Computed values

crystal & symmetry & system & theory & remark & result & measured \\
\hline
ZrCoNiZn & #22 & under biaxial strain of -1.5% in the (110) plane & r2SCAN meta-GGA & - & lattice constant a 5.675 Å; lattice constant b 5.877 Å; lattice constant c 6.464 Å; density 8.450 g/cm³; mean distance to the nearest neighbour 2.604 Å; shortest distance from Co to its first shell of neighbours 2.604 Å & - \\
ZrSn$_2$S$_4$Se$_2$ & #12 & under biaxial strain of -1.5% in the (001) plane & rev-vdW-DF2 & doubtful: the gap is so narrow that the bands may be inverted & hole mass (harmonic mean over directions) 0.296 m_e & - \\
FeCoAl2 & P4/mmm & - & RPA@PBEsol & doubtful: it includes the strain energy of another functional's geometry & energy of formation -0.37 eV/atom & - \\
CrRhNi$_2$ & #22 & (001) biaxial strain, ε$_∥$ = +2.4%, ε$_⊥$ = 0 & r2SCAN meta-GGA & - & mean distance to the nearest neighbour 2.598 Å; shortest distance from Cr to its first shell of neighbours 2.595 Å; longest distance from Cr to its first shell of neighbours 2.616 Å & - \\
Mg$_2$Cd$_3$SeTe$_4$ & #107 & - & r2SCAN meta-GGA & - & volume 26.5 Å³/atom & - \\
CeAuOS & #67 & under +5.4% shear between [010] and [001] & HSE06 hybrid DFT & - & net moment 0.25 μB/atom & - \\
MnCoPd2Ni2 & P2/m & -0.75% uniaxial strain along [010] & HSE06 hybrid DFT & - & computed band gap 0.00 eV & - \\
SnTa$_2$TiO$_8$ & #10 & at a pressure of 7.5 GPa & SevenNet-l3i5 (machine-learned potential) & - & volume 11.7 Å³/atom & - \\
Sc$_4$SbTe$_4$ & #12 & +1% uniaxial strain parallel to [001] & r2SCAN meta-GGA & - & lattice constant a 13.83 Å; lattice constant b 4.130 Å; lattice constant c 10.29 Å; density 5.321 g/cm³; mean distance to the nearest neighbour 2.918 Å; shortest distance from Te to its first shell of neighbours 2.908 Å & - \\
coesite (SiO$_2$) & - & - & mBJ & - & hole mass (harmonic mean over directions) 4.015 m_e & - \\
Ca$_2$ZnNSb & #11 & under biaxial strain of +1% in the (100) plane & HSE06 hybrid DFT & - & lattice constant a 6.920 Å; lattice constant b 4.066 Å; lattice constant c 8.372 Å; density 4.177 g/cm³; mean distance to the nearest neighbour 2.252 Å; shortest distance from Sb to its first shell of neighbours 2.580 Å & - \\
Heusler NbCo$_2$Al & #225 & - & r2SCAN meta-GGA & - & energy of formation -0.49 eV/atom & - \\
Hf$_4$AgIn$_3$ & #139 & - & PET-OMat-S (machine-learned potential) & - & elastic constant C44 69.98 GPa; Poisson's ratio (Hill average) 0.332; longitudinal speed of sound in a polycrystal 3.616 km/s; transverse speed of sound in a polycrystal 1.815 km/s; elastic Debye temperature 219.3 K & - \\
FrAg$_2$CuSe$_2$ & #12 & - & GAM & - & hole mass (harmonic mean over directions) 0.800 m_e; shear modulus (Hill average) 6.45 GPa; Young's modulus (Hill average) 16.47 GPa; Poisson's ratio (Hill average) 0.277; longitudinal speed of sound in a polycrystal 2.052 km/s & - \\
PbNiO3 & Pm-3m & - & AM05+U & - & density of states within about 0.2 eV of the Fermi level 0.548 states/eV per atom & - \\
tetragonal WB & - & under biaxial strain of +1% in the (110) plane & r2SCAN meta-GGA & - & computed band gap 0.00 eV & unstrained WB (I41/amd): band gap 0 eV (a metal, no gap) \\
NaLiZnO2 & P3m1 & - & r2SCAN meta-GGA & - & volume 10.7 Å³/atom & - \\
Sc$_3$Se$_2$S & #71 & - & DFT (PBEsol) & - & energy of formation -1.78 eV/atom & - \\
TiFePtNi & #99 & - & r2SCAN meta-GGA & - & density 10.92 g/cm³; mean distance to the nearest neighbour 2.496 Å; lattice constant a 3.207 Å; lattice constant c 5.287 Å; mean distance from the Ti site to its 14 nearest neighbours 2.804 Å & - \\
Ag$_2$CuSn & #225 & at a pressure of 4 GPa & OFR2 & - & density of states within about 0.2 eV of the Fermi level 0.223 states/eV per atom; mean Fermi velocity 11.69 10⁵ m/s & - \\
In5Ga3Se7S & P3m1 & +1.6% biaxial strain in the (0001) plane & GW (G0W0@PBEsol) & doubtful: a single step from semilocal orbitals may not be sound here & computed band gap 0.90 eV & - \\
Hf$_3$VSe$_8$ & #166 & - & PET-OMat-S (machine-learned potential) & doubtful: it includes the strain energy of another functional's geometry & energy of formation -1.13 eV/atom & - \\
InGaBi2 & C2/m & +0.8% biaxial strain in the (001) plane & PET-MAD-S 1.6 (machine-learned potential) & - & energy relative to the unstrained cell 0.615 meV/atom; mean in-plane stress, positive in tension 0.408 GPa & - \\
CaAuGe$_2$ & #63 & lattice fixed to that of SrAuGe$_2$ & r2SCAN meta-GGA & - & mean distance to the nearest neighbour 2.757 Å; mean distance from the Ca site to its 14 nearest neighbours 3.426 Å & - \\